Crystal; Space group; Case; Functional; Remark; Result; measured
SnGe (001) surface; Pmma; d_slab = 12.5 Å, hydrogen termination; rVV10; -; work function φ 4.82 eV; -
NiFe; P-6m2; (11-20) surface, 4.9 Å film; r²SCAN; doubtful: it includes the strain energy of another functional's geometry; surface formation energy 2.23 J/m^2; -
AlN; Fm-3m; (001) surface, 6.1 Å film; LDA; -; surface formation energy 1.67 J/m^2; -
AlGa2InO6; Cm; In_Ga (q = 0) (site 2 of 2), 30-atom supercell; HSE06@PBE; -; "calculated max. energy gap near E_F 3.670 eV; calculated energy separation between the highest filled and lowest empty states 3.670 eV"; -
InAlSc4N6; Cm; -; PET-MAD-S 1.6 (machine-learned potential); -; E_form -1.65 eV/atom; -
Ga4PAs2Sb; Cm; -; PBE; without LO-TO splitting; highest phonon wavenumber at q = 0 (without LO–TO splitting) 333 cm-1; -
MgZnO2; Cm; neutral O vacancy (site 5 of 6), 24-atom cell; PBEsol; -; "calculated max. energy gap near E_F 1.913 eV; calculated energy separation between the highest filled and lowest empty states 1.913 eV"; MgZnO2 (alloy, P63mc): band gap = 4.5 eV (film)
Pb3CdSSe3; R3m; neutral Pb-on-Cd antisite, 32-atom cell; PBE; -; "calculated max. energy gap near E_F 0.303 eV; calculated energy separation between the highest filled and lowest empty states 0.303 eV"; -
Sn2Ca9GeO3; P-3m1; -; PBE; -; enthalpy of mixing ΔH_mix from the Pm-3m end members Ca3SnO and Ca3GeO 2.679 meV atom⁻¹; -
NiCo2 (0001) surface; P-3m1; 12.0 Å thick film; LDA; -; "DOS near E_F (about ±0.2 eV) 1.187 states/eV per atom; electron spin polarization in an energy window around E_F -73.23 %; largest local spin magnetic moment μ_spin 1.779 μB"; -
AgRu; P-6m2; (11-20) surface, 8.1 Å film; r²SCAN; -; work function φ 4.32 eV; -
Zn2Mg6Te7Se; Imm2; -; optB88-vdW; -; hole eff. mass (directional harmonic avg.) 0.521 m₀; -